Compound  Space group  System  Theory  Remark  Result  lab value
monoclinic GeSi2O6  C2  -  PET-OMAD-S (machine-learned potential)  -  V/N 13.1 Å³ per atom  -
zinc blende AlN  -  -  PET-OMat-S+D3(BJ) (machine-learned potential)  -  arithmetic mean of the Voigt and Reuss shear moduli 126.8 GPa; Hill-averaged Young's modulus 313.7 GPa; elastic modulus C11 297.2 GPa; elastic modulus C12 149.1 GPa; elastic modulus C44 181.9 GPa; ν_H 0.237  AlN (P63mc): shear modulus 130 GPa, Young's modulus 308 GPa (ceramic, 298 K, dense), Poisson's ratio 0.24 (ceramic, 298 K, hot-pressed)
LiBr2F  P4/mmm  -  revTPSS  doubtful; without LO-TO splitting  highest Γ-point phonon frequency 287 cm⁻¹  -
trigonal ordered W0.5Mo0.5N  P-3m1  -  MACE-MPA-0 (machine-learned potential)  -  elastic modulus C44 211.2 GPa  -
trigonal Cd3Hg3Be5ZnS12  P31m  -1.5% (0001) biaxial strain  PBE  -  hole conductivity effective mass (directional harmonic mean) 0.390 mₑ; E_strained − E_unstrained 3.190 meV atom⁻¹; average in-plane stress (tensile positive) -1.565 GPa  -
trigonal Pb2Si4C3Ge3  P3m1  -  LDA  -  V/N 17.3 Å³ per atom  -
tetragonal CuAgCl2  P-4m2  external pressure of 3 GPa  PBE+D4  -  V/N 20.6 Å³ per atom  -
tetragonal Ni3Cu2Al5  P4/mmm  uniaxial strain ε = -1.5% along [110]  PBE  doubtful  E_strained − E_unstrained 1.457 meV atom⁻¹  -
SrMgHfPbO6  Pmm2  on the lattice of SrMgHfTiO6  PBEsol  doubtful  hole conductivity effective mass (directional harmonic mean) 1.232 mₑ  -
hexagonal V3Ge  P63/mmc  -  r2SCAN  -  electronic density of states near the Fermi level (within about 0.2 eV) 0.822 states/eV per atom; degree of spin polarisation around E_F -27.09 %; largest on-site spin moment 0.321 μB  -
orthorhombic TiNiAl  Amm2  uniaxial strain ε = +3% along [010]  PBE  -  electronic density of states near the Fermi level (within about 0.4 eV) 0.910 states/eV per atom; degree of spin polarisation around E_F 11.05 %; largest on-site spin moment 0.774 μB  -
orthorhombic ordered W0.75Mo0.25O3  Pmm2  uniaxial strain ε = -3% along [010]  SevenNet-0 (machine-learned potential)  -  E_strained − E_unstrained 7.689 meV atom⁻¹; axial stress under uniaxial loading (tensile positive) -5.621 GPa  -
monoclinic InAg7O4  P2/m  -  TPSS  doubtful: it includes the strain energy of another functional's geometry  formation enthalpy -0.08 eV per atom  -
orthorhombic Ca3SiS  Imma  -  r2SCAN  -  bulk modulus K 41 GPa  -
cubic Ni2AuSn  Fm-3m  -  PBE  -  V/N 14.9 Å³ per atom  -
orthorhombic FePtPdNi  Pmmm  +2.4% (100) biaxial strain  PBEsol  -  magnetization M 1.16 μB per atom  -
rhombohedral GaP  R-3m  +2% (11-20) biaxial strain  AM05  -  calculated E_g^dir 1.116 eV  unstrained GaP (F-43m): smallest direct gap 2.9 eV (0 K)
rhombohedral Zn3InGaO6  R3m  uniaxial strain ε = +3.6% along [1-100]  PET-OMat-S+D3(BJ) (machine-learned potential)  -  E_strained − E_unstrained 6.634 meV atom⁻¹; axial stress under uniaxial loading (tensile positive) 4.997 GPa  -
HfGeSi4N8  Pm  +2.25% uniaxial strain along [010]  GFN1-xTB (tight binding)  -  calculated energy gap 2.15 eV  -
hexagonal LuRu3B2  P6/mmm  +3% (0001) biaxial strain, out-of-plane dimension fixed  WC  -  calculated energy gap 0.00 eV  unstrained LuRu3B2 (P6/mmm): band gap 0 eV (a metal, no gap)
trigonal ZrTi3Se5Te3  P3m1  -  rev-vdW-DF2  -  formation enthalpy -1.03 eV per atom  -
rhombohedral ordered Cd0.5Zn0.5O  R3m  -  PBE  -  mass density 5.962 g/cm3; average nearest-neighbor distance ⟨d_NN⟩ 2.049 Å; cell length a 3.428 Å; unit-cell parameter c 17.23 Å; average of the 4 shortest interatomic distances from the O site 2.122 Å  -
wurtzite GaN  -  -  PET-OMat-S (machine-learned potential)  -  arithmetic mean of the Voigt and Reuss shear moduli 116.6 GPa; Hill-averaged Young's modulus 284.9 GPa; elastic modulus C11 340.8 GPa; elastic modulus C12 104.2 GPa; elastic modulus C13 70.57 GPa; elastic modulus C33 366.5 GPa  shear modulus 121 GPa (hexagonal, Voigt average of measured single-crystal stiffnesses), Young's modulus 295 GPa (nanoindentation), C11 390 GPa (single crystal, 300 K), C12 145 GPa (298 K), C13 106 GPa (single crystal, 300 K), C33 398 GPa (wurtzite)
Na2TaNbO6  R3  +1% biaxial strain in the (0001) plane  PBEsol  -  V/N 12.0 Å³ per atom  -